Computed values

CaGe4O9 (space group C2), +1% isotropic strain within the (010) plane | r2SCAN meta-GGA | calculated smallest direct gap: 3.936 eV
half-Heusler ZrRhSb | SCAN+rVV10 | calculated smallest direct gap: 2.289 eV
CaMg2PAs (space group P3m1) | M08-HX | calculated smallest direct gap: 4.847 eV
Ge4SSeTe2 (space group R3m), -1% isotropic strain within the (0001) plane | vdW-DF-cx | calculated smallest direct gap: 0.674 eV
AgCuIn2S4 (space group I-4) | r2SCAN meta-GGA | calculated smallest direct gap: 0.441 eV
In2BNP2 (space group Cm) | HSE06 hybrid DFT | calculated smallest direct gap: 0.649 eV
KMg2Cd2P3 (space group R-3m) | r²SCAN+rVV10 | calculated smallest direct gap: 1.138 eV
Mg2Zn4S3Te3 (space group P3m1), using the Cd2Zn4S3Te3 cell parameters | HSE06 hybrid DFT | calculated smallest direct gap: 1.343 eV
BaMgPF (space group P4/nmm) | HSE06 hybrid DFT | calculated smallest direct gap: 2.491 eV
calcite-type CdCO3, external pressure of 4.5 GPa | GLLB-SC | calculated smallest direct gap: 6.145 eV
zircon-type LuVO4 (space group I41/amd), +1.2% uniaxial strain along [001] | vdW-DF-cx | calculated smallest direct gap: 2.891 eV [experimental value: LuVO4 (I41/amd): optical gap 3.76 eV (at an unstated temperature, by optical absorption, on a single crystal)]
2H-CuAlO2 (space group P63/mmc) | HSE06 hybrid DFT | calculated smallest direct gap: 3.979 eV
Sn2GeSiO8 (space group C2/m) | DD-r²SCANH | calculated smallest direct gap: 4.753 eV
PbGeP2 (space group I-42d) | r²SCAN-L | calculated smallest direct gap: 0.294 eV
zinc-blende CdSe (space group F-43m), under biaxial strain of -3% in the (110) plane, other dimensions fixed | DFT-LDA | calculated smallest direct gap: 0.329 eV [experimental value: unstrained CdSe (zincblende, F-43m): band gap 1.7 eV (300 K)]
Sr3BrCl5 (space group Amm2) | DFT-LDA | calculated smallest direct gap: 4.628 eV
Mg2GeSe4 (space group Fd-3m), external pressure of 1.5 GPa | HSE06 hybrid DFT | calculated smallest direct gap: 0.240 eV [experimental value: Mg2GeSe4 (orthorhombic, Pnma) at ambient pressure: band gap 2.02 eV (single crystal)]
K3Sb (space group P63/mmc) | DD-RSH-CAM | calculated smallest direct gap: 1.055 eV [experimental value: band gap 1.1 eV (hexagonal, Na3As type, n-type)]
AgCdAsO4 (space group I-4), using the AgZnAsO4 cell parameters | DFT (PBEsol) | calculated smallest direct gap: 0.979 eV
In4GaN5 (space group Imm2) | sX-LDA | calculated smallest direct gap: 0.407 eV [experimental value: Ga0.2In0.8N (alloy, P63mc): band gap 0.98 eV (film, 10 K, photoluminescence)]
LiIrTe2 (space group P-3m1) | B1WC | calculated smallest direct gap: 1.178 eV
In2Al3As3P2 (space group Imm2), external pressure of 8 GPa | r2SCAN meta-GGA | calculated smallest direct gap: 1.502 eV
TePBr (space group P3m1) | PBE0 | calculated smallest direct gap: 2.031 eV
Na2MgZrTe4 (space group P2/m) | HISS | calculated smallest direct gap: 0.974 eV
TiPt2S3Se3 (space group Cm), -0.75% isotropic strain within the (001) plane | HSE06+D3(BJ) | calculated smallest direct gap: 1.280 eV
CaCl2 (space group P42/mnm) | B3PW91 | calculated smallest direct gap: 7.261 eV [experimental value: CaCl2 (Pnnm): band gap 10.5 eV (single crystal, XPS and quantum yield)]
CuInTe2 (space group I-42d), -0.5% biaxial strain in the (110) plane | r2SCAN meta-GGA | calculated smallest direct gap: 0.434 eV [experimental value: unstrained CuInTe2 (I-42d): band gap 1.06 eV]
Al3NP2 (space group P63mc) | HLE17 | calculated smallest direct gap: 0.767 eV
InCdGaF6 (space group P312), +1.2% isotropic strain within the (0001) plane | evGW0@r²SCAN | calculated smallest direct gap: 5.988 eV
KBrCl2 (space group R-3m) | HSE06 hybrid DFT | calculated smallest direct gap: 3.997 eV | direction-averaged hole mass mh (harmonic mean): 2.035 mₑ | elastic stiffness constant C11: 11.78 GPa | elastic stiffness constant C12: 12.26 GPa | elastic stiffness constant C13: 6.84 GPa | elastic stiffness constant C33: 26.64 GPa
HfSe3 (space group P21/m), +1.5% axial strain in the [010] direction | HSE06+D3(BJ) | calculated smallest direct gap: 1.157 eV | elastic strain energy: 2.063 meV atom⁻¹ | uniaxial normal stress (compression negative): 1.988 GPa
SiP (space group R-3m) | HSE06+D3(BJ) | calculated smallest direct gap: 2.645 eV [experimental value: SiP (Cmc21): band gap 1.71 eV]